{"compound": "Sr2HfPbO6", "space_group": "P4/mmm", "system": "at 6 GPa", "method": "PBEsol", "cell volume per atom [Å³/atom]": 13.9}
{"compound": "cubic InLiCs2Cl6", "space_group": "Fm-3m", "method": "WC", "lowest zone-centre optic mode frequency (negative when imaginary) [1/cm]": 48.47}
{"compound": "rhombohedral WTa2N3", "space_group": "R32", "method": "LDA", "remark": "without LO-TO splitting", "ω_max(Γ) [1/cm]": 588}
{"compound": "Sc2InAlN4", "space_group": "I-4m2", "system": "+0.8% biaxial strain in the (100) plane", "method": "GW (G0W0 from PBEsol)", "calculated E_g [eV]": 2.68}
{"compound": "rutile lead(IV) oxide", "system": "under uniaxial strain of -3% in the [001] direction", "method": "PBE", "remark": "without LO-TO splitting", "ω_max(Γ) [1/cm]": 585, "experiment": "unstrained PbO2 (P42/mnm): highest zone-centre phonon = 653 cm⁻¹ (Raman)"}
{"compound": "rhombohedral CdBe3S2Te2", "space_group": "R3m", "method": "r²SCAN", "calculated E_g [eV]": 1.81}
{"compound": "trigonal AlGaN2", "space_group": "P3m1", "method": "GW (G0W0 from PBE)", "calculated E_g [eV]": 4.31}
{"compound": "cubic NaMoCs2F6", "space_group": "Fm-3m", "method": "PBE", "remark": "doubtful", "m_e* [mₑ]": 7.51}